DFT results

formula  space group  case  functional  remark  result  measured
La6BiSe5  C2/m  Te substituting for Se (site 1 of 3), 1 in 15  MACE-MPA-0 (machine-learned potential)  -  substitution energy E_sub 0.92 eV  -
ordered Ga0.25Al0.75As  R3m  neutral As vacancy defect (site 8 of 8), 48-atom simulation cell  GGA-PBEsol  doubtful: the moment doesn't fit the electron count, so bands are partly filled on this k-mesh  total spin moment ms of the cell 0.750 μ_B; largest local spin magnetic moment μ_spin 0.100 μ_B  -
HfNb7C6Si2  P3m1  -  LDA  doubtful: it includes the strain energy of another functional's geometry  enthalpy of formation -0.66 eV per atom  -
CdHg2SeO6  P-1  N substituting for O (site 1 of 6), 1 in 24  r²SCAN  -  substitution energy E_sub 4.52 eV  -
Lu2ZrO5  -  (001)-oriented slab, slab thickness of about 11 Å, surface indexed in the ordered cell  GGA-PBEsol  -  computed minimum direct band gap 3.264 eV  -
ilmenite-type zinc metatitanate  R-3  substitutional Si on the Zn site, 1 out of 8  GGA-PBEsol  doubtful  substitution energy E_sub -0.17 eV  -
Ti2Ta3NbMo10  Pmmm  -  r²SCAN  -  mass density 10.85 g/cm^3; mean distance to the closest neighbouring atom 2.758 Å; cell parameter a 6.369 Å; b lattice parameter 6.374 Å; c 6.375 Å; average bond length from Ta to its 8 closest atoms 2.760 Å  -
(10-10) AuZn5 surface  P-62m  12.4-Å-thick slab  r²SCAN+SOC  -  E_vac − EF 3.87 eV  -
CuC4N2H4Cl2  -  neutral C antisite on the N site in a sheet, 26-atom supercell, referenced to the pure elements  WC  doubtful: it includes the strain energy of another functional's geometry  formation energy 0.94 eV  -
(11-20) BaSr2Cu surface  R-3m  4.3-Å-thick slab  GGA-PBEsol  -  surface energy 0.51 J/m^2  -
Fe2NiGa inverse Heusler alloy  -  -  GGA-PBEsol  -  lowest ω_opt(Γ) (< 0 if imaginary) 214.2 cm-1  -
Y8CTe3S3  R-3m  substitutional Se on the S site, 1 out of 6  r²SCAN  -  cell parameter a 8.028 Å; c 20.98 Å; ⟨d⟩ from the doped site to its 6 NNs 2.827 Å; ΔV/V (per-atom volumes) 1.007 %  -
Ba2In7Al  C222  -  HSE  -  N(E) within ~0.4 eV of EF 0.244 states/eV per atom  -
InSnI3  C2/m  -  HSE  -  volume per atom 43.8 A^3/atom  -
CsLa2CuSe4  Cmcm  -  r²SCAN  -  cell parameter a 4.335 Å; b lattice parameter 15.17 Å; c 14.85 Å  a = 4.313, b = 14.959, c = 14.798 Å (153 K, X-ray diffraction, on the paper's own axes)
Ge7S3Se2Te2  Cm  -  HSE  -  computed largest energy gap near the Fermi level 0.452 eV; computed gap between the highest occupied and lowest unoccupied levels 0.452 eV  -